First-principles data

triclinic Cu1 Se6 Y3 (space group P-1, #2), ε_[001] = +1%, uniaxial | GGA-PBEsol | volume: 24.1 Å³/atom
tetragonal Co1 Mn1 Pd2 (space group I4/mmm, #139) | DFT-LDA | volume: 12.8 Å³/atom
Zr2PtNi3Si4 (space group P-4m2) | GGA-PBEsol | volume: 14.0 Å³/atom
orthorhombic Al2 Cu4 Ni1 Ti1 (space group Pmmm, #47) | SevenNet-0 (machine-learned potential) (remark: doubtful: it relaxed to a cell whose proportions differ from the given one's by over 8%) | volume: 12.8 Å³/atom
tetragonal B1 V2 (space group I4/mcm, #140), at 10 GPa | DFT-LDA | volume: 9.7 Å³/atom
C2H12N12O4 (space group C2/c), at 2 GPa | r2SCAN+D4 | volume: 8.4 Å³/atom [experiment: C2H12N12O4 (C2/c) at ambient pressure: volume 9.21 Å³/atom (173 K, diffraction)]
monoclinic Ca1 Cu1 Mg5 Zn1 (space group C2/m, #12) | MACE-MPA-0 (machine-learned potential) | volume: 22.6 Å³/atom
Si (space group Ia-3), -1.5% uniaxial strain along [110] | HSE | volume: 18.0 Å³/atom [experiment: unstrained Si (Ia-3): volume 18.26 Å³/atom (diffraction)]
MoSiO2 (space group P3m1) | rev-vdW-DF2 | volume: 11.5 Å³/atom
TiS2 (space group P63/mmc) | vdW-DF2 | volume: 21.4 Å³/atom [experiment: TiS2 (C2/m): volume 39.12 Å³/atom (diffraction)]
tetragonal Bi1 Ca4 N2 Sb1 Zn2 (space group P4/mmm, #123), P4/mmm chemical order, 100% hetero-pairs | r²SCAN | volume: 20.5 Å³/atom
alpha-boron, ε_[11-20] = -1.6%, uniaxial | HSE | volume: 7.1 Å³/atom [experiment: unstrained B (R-3m): volume 7.32 Å³/atom (diffraction)]
orthorhombic Al3 Au2 Ga1 Hf2 (space group Fmmm, #69) | PET-MAD-S 1.6 (machine-learned potential) | volume: 16.9 Å³/atom
orthorhombic As1 B4 N1 P2 (space group Pmm2, #25), at 1 GPa | r2SCAN+D3(BJ) | volume: 14.3 Å³/atom
trigonal Ge5 Si5 Sn6 (space group P3m1, #156), ε_biax = +2% in the (0001) plane | SOGGA | volume: 26.5 Å³/atom
monoclinic Bi3 Sb1 Se2 Te4 (space group Pm, #6) | HSE06+D3 | volume: 32.1 Å³/atom
trigonal N3 V2 W1 (space group P3, #143), ε_biax = +1% in the (0001) plane | GGA-PBEsol | volume: 9.8 Å³/atom
cubic trimanganese silicide (Mn3Si) (space group Pm-3n, #223), at 4 GPa | SevenNet-0 (machine-learned potential) | volume: 10.8 Å³/atom [experiment: Mn3Si (Fm-3m) at ambient pressure: volume 11.71 Å³/atom (diffraction)]
trigonal Ba2 Cd1 S3 (space group P-3m1, #164) | SevenNet-0 (machine-learned potential) | volume: 28.7 Å³/atom [experiment: Ba2 Cd1 S3 (Pnma): volume 27.77 Å³/atom (diffraction)]
orthorhombic C4H3F2N (space group Pbca, #61), at 2 GPa | rVV10 | volume: 9.1 Å³/atom [experiment: C4H3F2N (Pbca) at ambient pressure: volume 10.40 Å³/atom (120 K, diffraction)]
hexagonal In2 Pd1 Y6 (space group P-62m, #189) | GGA-PBEsol | volume: 26.8 Å³/atom
K2UO4 (space group I4/mmm), +2% biaxial strain in the (100) plane | r²SCAN | volume: 18.4 Å³/atom [experiment: unstrained K2UO4 (I4/mmm): volume 17.62 Å³/atom (diffraction)]
orthorhombic Ag2 Cu1 P1 S4 (space group Aem2, #39) | r²SCAN | volume: 19.9 Å³/atom
monoclinic As2 Cl1 In1 Se4 (space group C2/m, #12) | r²SCAN | volume: 25.5 Å³/atom